Computed values

K₂HgTe₂(010) surface [C2/m, monoclinic], t_film = 3.5 Å / HISS / calculated band gap E_g 2.9 eV
Nb₂Au₃(110) surface [I4/mmm, tetragonal], t_film = 6.1 Å / r2SCAN / calculated band gap E_g 0.0 eV
BaLaFeO₄(100) surface [I4mm, tetragonal], t_film = 9.4 Å / HSE06 (remark: doubtful) / calculated band gap E_g 1.2 eV
ordered Sn₁.₅Si₁.₅N₄ [Cc, monoclinic] / HSE06 / calculated band gap E_g 2.9 eV
Zr₄AsN₂S(112̄0) surface [P6̄m2, hexagonal], t_film = 5.1 Å / LDA / calculated band gap E_g 0.0 eV
Rh₄Cu [I4/m, tetragonal] / WC / calculated band gap E_g 0.0 eV
CdZn₂Se₂Te(112̄0) surface [P3m1, trigonal], t_film = 4.2 Å / rev-vdW-DF2 / calculated band gap E_g 2.3 eV
CdAs₂ [P2₁/c, monoclinic] / HSE06 / calculated band gap E_g 0.7 eV [lab value: CdAs2 (tetragonal, I4122): band gap 1.0 eV]
Ga6Al4As5P3Sb2 [C2] / HSE06 / calculated band gap E_g 1.5 eV
LiMn₃Pt₄Sn₄ [P4̄3m, cubic] / HSE12s / calculated band gap E_g 0.0 eV
Ca₂MgO₃(112̄0) surface [P3̄m1, trigonal], t_film = 6.5 Å / LDA / calculated band gap E_g 2.7 eV
VSiSb [P4/nmm, tetragonal] / r2SCAN / calculated band gap E_g 0.0 eV
ordered W₀.₅Mo₀.₅Pt₂(110) surface [P4/mmm, tetragonal], t_film = 5.8 Å / r2SCAN+SOC / calculated band gap E_g 0.0 eV
LaLuO₂Bi₂S₄ [Imma, orthorhombic] / vdW-DF2 / calculated band gap E_g 0.8 eV
ε-Cu3Sn [Pmmn], (001) surface, 14.3 Å film / HSE06 / calculated band gap E_g 0.0 eV [lab value: bulk Cu3Sn (Cmcm): band gap 0 eV (metallic, no gap)]
Ta3TiC4 [I4/mmm] / PBEsol+DMFT / calculated band gap E_g 0.0 eV
Au₂Cu₈Si(100) surface [C2/m, monoclinic], t_film = 6.3 Å / PBEsol / calculated band gap E_g 0.0 eV
ZrNiGe(100) surface [Pnma, orthorhombic], t_film = 6.5 Å / GAM / calculated band gap E_g 0.0 eV
RhAsTe, (001) film, about 12 Å thick / HISS / calculated band gap E_g 0.8 eV
InGa₅Sb₃Bi₃ [Pmm2, orthorhombic] / LDA / calculated band gap E_g 0.0 eV
ScPd₂Ga(101̄0) surface [P6₃/mmc, hexagonal], t_film = 3.7 Å / HSE06 / calculated band gap E_g 0.0 eV
ordered In₀.₆Al₀.₄P₀.₈As₀.₂(010) surface [Imm2, orthorhombic], t_film = 6.1 Å / HISS / calculated band gap E_g 1.0 eV
HfZr2S6 [P-31m], sheet, 1 layer / HSEsol / calculated band gap E_g 1.9 eV
Li2TlCl3 [Immm], (010) surface, 12.8 Å film / HISS / calculated band gap E_g 4.8 eV
LiC₂HO₂ [P1̄, triclinic] / r2SCAN+rVV10 / calculated band gap E_g 3.5 eV
Y2RuNi [P4/mmm] / PBEsol / calculated band gap E_g 0.0 eV
Cs₂BrClF₁₂ [R3̄, rhombohedral] / LDA / calculated band gap E_g 3.3 eV
NbSe₂Cl₂ [P1̄, triclinic] / HSE06+D3 / calculated band gap E_g 2.0 eV
PbFCl-type PbFI / HSE06 / calculated band gap E_g 2.6 eV
Rb₂GeClIBr₂ [Immm, orthorhombic] / GW (G₀W₀@r2SCAN) / calculated band gap E_g 1.8 eV
HgZnO2 [R-3m], (11-20) surface, 6.4 Å film / PBEsol / calculated band gap E_g 1.4 eV
Na₃CrO₄, film, in (100) orientation,, thickness t ≈ 10 Å (ordered-cell indices), Se substitution at the outermost O sites / PBEsol / calculated band gap E_g 0.0 eV